First-principles data

| Crystal | Symmetry | Case | Theory | Result | measured |
|---|---|---|---|---|---|
| zinc-blende gallium(III) antimonide | F-43m | (110) facet | r2SCAN+rVV10 | ionization energy 4.68 eV | ionisation energy 4.79 eV (single crystal, (110) face, 1x1 surface) |
| MgW4O12 | P1 | - | r2SCAN+U | D_calc 7.63 g/cm^3; formation energy with respect to competing phases 79 meV atom⁻¹ | - |
| O20 Ta2 Ti3 V4 W1 | Cmmm | - | r2SCAN+U | D_calc 6.24 g/cm^3; formation energy with respect to competing phases 2 meV atom⁻¹ | - |
| niobium diphosphide | C2/m | gap: HSE06, wavelength: 365, period: 100, width: 30, height: 150 | Meep, on PBEsol | ER of the wire-grid polarizer (WGP) at 365 nm 58.6 dB; wire grid polarizer transmission (365 nm) 57 % | - |
| Cd1 O4 Sc2 | Fd-3m | temperature: 300 | Boltzmann equation in PET-MAD, on a structure that the potential relaxed and DFT didn't | average κL at 300 K (MLIP, BTE) 14.28 W/m·K; κph at 300 K along the most thermally conductive direction, from the BTE using a machine learning potential (MLP) 14.28 W/m·K; smallest eigenvalue of κ_lat (ML potential, phonon BTE, T = 300 K) 14.28 W/m·K; ratio of maximum to minimum directional lattice thermal conductivity at 300 K from the Boltzmann transport equation with a machine learning interatomic potential 1.00; average isotopically pure lattice thermal conductivity at 300 K (BTE, machine-learning potential) 14.46 W/m·K; average phonon linewidth-to-frequency ratio at 300 K from the Boltzmann transport equation with a machine-learned interatomic potential 1.44 % | - |
| Ir1 Rh1 S3 | R-3 | temperature: 600, bands: hse06, carriers: holes, doping: 19 | strained cells' levels (r2SCAN, without spin-orbit coupling) | deformation potential E_def of the valence band 2.4 eV | - |
| B1 Be2 Li1 O4 | Pmn21 | - | r2SCAN meta-GGA | shear elastic modulus 141 GPa; Young's modulus E 342 GPa | - |
| YReC2 | P63/mmc | - | r2SCAN meta-GGA | bulk modulus 256 GPa | - |
| In2SeS2 | I41md | - | r2SCAN+rVV10 | heat of formation -0.67 eV/atom | - |
| β-YPS | C2/m | temperature: 300 | HSE06 hybrid DFT | c-axis lattice thermal conductivity at 300 K from the Boltzmann transport equation with HSE06 9.59 W/m·K | thermal conductivity 5.4 W/(m K) (295 K) |
| Co2P | Pnma | - | r2SCAN meta-GGA | D_calc 7.75 g/cm^3; formation energy with respect to competing phases 50 meV atom⁻¹; E_coh per atom 4.69 eV/atom; electronic density of states at the Fermi level N(EF) 0.25 per eV per atom | density 7.55 g/cm³ (theoretical density) |
| TiAg2C | I4/mmm | - | phonons alone in r2SCAN, at 300 K | electron λ_mfp (300 K, r2SCAN) 19.2 nm | - |
| Cd1 O2 Sr1 | I41/amd | - | r2SCAN meta-GGA | heat of formation -2.12 eV/atom | - |
| TiNb4MoSn2 | R3m | - | r2SCAN meta-GGA | heat of formation -0.06 eV/atom | - |
| Al7 Au2 N7 | P3m1 | - | r2SCAN meta-GGA | heat of formation -1.31 eV/atom | - |
| CaGa2Si2As2 | R-3m | - | r2SCAN meta-GGA | shear elastic modulus 52 GPa; Young's modulus E 125 GPa | - |